First-principles data

r²SCAN+rVV10 gives Na5TlSe4 [I222] a theoretical bandgap of 1.47 eV.
HSE gives Cs2Li3I5 [C2/m] a theoretical bandgap of 4.96 eV.
r²SCAN+U+rVV10 predicts that MoO(OH)3 [P1] has a theoretical bandgap of 1.46 eV.
r²SCAN+rVV10 gives Rb2PdPb5 [Cmcm] a theoretical bandgap of 0.00 eV.
r²SCAN+rVV10 predicts that potassium trifluoroberyllate (KBeF3) [P21] has a theoretical bandgap of 8.27 eV.
GGA-PBE predicts that PbSeS6 [C2] has a theoretical bandgap of 1.68 eV.
r²SCAN gives SrB2P2O9 [C2] a theoretical bandgap of 6.32 eV.
r²SCAN gives Ru3Ga2Al [P4/mmm] a theoretical bandgap of 0.00 eV.
r²SCAN predicts that rubidium tantalate (RbTaO3) [C2/m] has a theoretical bandgap of 4.48 eV.
r²SCAN+rVV10 gives Mn2Cu2BeP2 [Cmcm] a theoretical bandgap of 0.00 eV.
r²SCANh predicts that Li8Be3Ge4O15 [Cmc21] has a theoretical bandgap of 6.82 eV.
an optimally tuned hybrid gives hexagonal lithium peroxide [P63/mmc] a theoretical bandgap of 6.94 eV. As measured, it has an optical gap of 3.0 eV (powder, 295 K, UV/Vis diffuse reflectance).
HSE gives CsBr2F [P4/mmm] a theoretical bandgap of 3.07 eV.
GGA-PBEsol gives NbSCl [R3m] a theoretical bandgap of 0.35 eV.
HSE gives Y7Te8Br5 [Cm] a theoretical bandgap of 1.54 eV.
GGA-PBE gives normal spinel magnesium indium sulfide a theoretical bandgap of 1.75 eV.
r²SCANh predicts that LaScSe3 [Pnma] has a theoretical bandgap of 2.26 eV.
r²SCANh predicts that Th2SbON [I-4m2] has a theoretical bandgap of 1.21 eV.
GGA-PBE gives cesium tetrachlorogallate (CsGaCl4) [P4/nbm] a theoretical bandgap of 4.59 eV.
r²SCAN+rVV10 predicts that BePdF6 [P-1] has a theoretical bandgap of 1.79 eV.
r²SCANh predicts that Ba4As2O [Cmce] has a theoretical bandgap of 1.55 eV.
HSE predicts that Tl5Nb2S4Br9 [Immm] has a theoretical bandgap of 2.62 eV.
HSE predicts that Na2H2F3(HF2) [Amm2] has a theoretical bandgap of 9.13 eV.
GGA-PBE gives HfRhSi [Pnma] a theoretical bandgap of 0.00 eV.
HSE predicts that Hg2ZnTe2Cl2 [I212121] has a theoretical bandgap of 2.40 eV.
r²SCANh predicts that Li3CuO2 [Ibam] has a theoretical bandgap of 2.94 eV.
HSE predicts that K2Au4S3 [Pmmn] has a theoretical bandgap of 2.36 eV.
HSE gives Cu2SnCl6 [R-3] a theoretical bandgap of 2.31 eV.
HSE predicts that thorium oxysulfide (ThOS) [P4/nmm] has a theoretical bandgap of 2.02 eV. Measurements on ThOS (P4/nmm) find an optical gap of 2.22 eV (at an unstated temperature, by optical absorption, on a single crystal).
r²SCAN gives AlB2-type uranium diboride (non-spin-polarized) a theoretical bandgap of 0.00 eV. In the lab, UB2 (P6/mmm) shows a band gap of 0 eV (a metal, no gap).
r²SCAN+U+rVV10 predicts that VF2 [Pbcn] has a theoretical bandgap of 2.72 eV.
GGA-PBE gives Hf3Ge2 [P4/mbm] a theoretical bandgap of 0.00 eV. Measurements on Hf3Ge2 (P4/mbm) find a band gap of 0 eV (metallic, no gap).